Benchmark for Sm4Pd10In21 (C2/m)

Volume
- calculated, r²SCAN: 21.18 Å³/atom
- expt.: 20.70 Å³/atom (diffraction)